HSE06 predicts that zinc orthoborate [Pnnm] has a calculated E_g^dir of 4.75 eV.

r2SCAN gives AlGaO3 [R-3] a calculated E_g^dir of 5.13 eV. As measured, AlGaO3 (alloy, R-3c) has a band gap of 6.45 eV (film, XPS energy-loss onset).

HSE06 gives ZrP2S7 [Fddd] a calculated E_g^dir of 2.53 eV.

r²SCAN+U gives CrMnK3O8 [R3m] a calculated E_g^dir of 1.11 eV.

HSE06 predicts that Cs6LaScAs4O16 [P-3m1] has a calculated E_g^dir of 5.68 eV.

HSE06 predicts that HgCuAgI4 [I-4] has a calculated E_g^dir of 1.99 eV.

HSE06+D3 predicts that thallium indium diselenide [I4/mcm] has a calculated E_g^dir of 0.93 eV, a ρ_calc of 7.46 g/cm3 and an energy above the convex hull of competing phases of -48 meV per atom. As measured, TlInSe2 (I4/mcm) has a smallest direct gap of 1.36 eV (TlSe type, single crystal, forbidden direct transition, extrapolated to zero pressure, optical absorption) and a density of 7.18 g/cm³ (tetragonal, single crystal, 293 K).

HSE06 predicts that Sb3O4Cl [P2/c] has a calculated E_g^dir of 4.11 eV.

r2SCAN gives Ba2H2Te [I4/mmm] a calculated E_g^dir of 2.08 eV.

HSE06 gives Y2CI2 [R-3m] a calculated E_g^dir of 1.57 eV.

HSE06 predicts that Th3CO3Se [R3m] has a calculated E_g^dir of 1.66 eV.

r2SCAN predicts that cubic titanium pyrophosphate [Pa-3] has a calculated E_g^dir of 3.35 eV.

HSE06 predicts that SrGeTeO6 [P312] has a calculated E_g^dir of 5.33 eV.

HSE06 gives Zn4Te3Se [P-43m] a calculated E_g^dir of 2.08 eV.

HSE06 predicts that NbLuPb2O6 [R3] has a calculated E_g^dir of 4.04 eV.

HSE06 predicts that Li8HgCd3Cl16 [Pm] has a calculated E_g^dir of 3.24 eV.

r2SCAN gives BaNaH3 [Pm-3m] a calculated E_g^dir of 3.19 eV.

HSE06 predicts that GaBe4AsTe4 [Pmn2_1] has a calculated E_g^dir of 2.43 eV.

HSE06 gives BeCuBr3 [P222_1] a calculated E_g^dir of 3.50 eV.

HSE06 predicts that Tl2CsF3 [P2_1/m] has a calculated E_g^dir of 4.06 eV.

BEEF-vdW gives CsRb2KF4 [P4/mmm] a calculated E_g^dir of 5.09 eV.

r²SCAN+rVV10 gives CsAgBr2 [P-4m2] a calculated E_g^dir of 2.51 eV.

r2SCAN predicts that Sc2O2S [P63/mmc] has a calculated E_g^dir of 3.13 eV.

r2SCAN predicts that CrIn2SiO8 [Amm2] has a calculated E_g^dir of 1.58 eV.

r²SCAN+rVV10 predicts that ScGaSeS2 [P-3m1] has a calculated E_g^dir of 1.54 eV.

r2SCAN gives Mo2VS4 [C2/m] a calculated E_g^dir of 0.14 eV.

r2SCAN predicts that potassium silanide [R3m] has a calculated E_g^dir of 3.24 eV.

r²SCAN+rVV10 gives Sr2SCl2 [P-3m1] a calculated E_g^dir of 4.40 eV.

r²SCAN+rVV10 predicts that ZrAg2I6 [R-3] has a calculated E_g^dir of 1.43 eV.

r2SCAN gives AcUO4 [C2/m] a calculated E_g^dir of 0.67 eV.

HSE06 predicts that PbFCl-type bismuth oxybromide has a calculated E_g^dir of 3.30 eV. When it is measured, the smallest direct gap is 3.0 eV (293 K, optical absorption).

HSE06 gives B2SeS [C2/m] a calculated E_g^dir of 2.91 eV.